{"compound": "TaSi5C6", "space_group": "R3", "method": "GFN1-xTB (tight binding)", "V/N [Å^3/atom]": 11.8}
{"compound": "silver chloride (AgCl)", "space_group": "P63mc", "method": "PBEsol", "V/N [Å^3/atom]": 25.5, "experiment": "AgCl (Fm-3m): volume 21.33 Å³/atom (diffraction)"}